First-principles data

Crystal & Symmetry & Method & Result & measured \\
\hline
β-As2Te3 & R-3m & r²SCAN+rVV10 & cell volume per atom 28 A^3/atom & As2Te3 (C2/m): volume 28.25 Å³/atom (diffraction) \\
Na2PtH4 & I4/mmm & DD-r²SCANH with spin-orbit coupling & calculated E$_{gap}$ 4.3 eV & - \\
UO$_3$ & No. 65 & r2SCAN & formation energy -3.2 eV atom⁻¹ & UO3 (orthorhombic): formation enthalpy -1223.8 kJ/mol (298 K) \\
BaLu$_2$ZnO$_5$ & No. 62 & DD-r²SCANH with spin-orbit coupling & calculated E$_{gap}$ 5.6 eV & - \\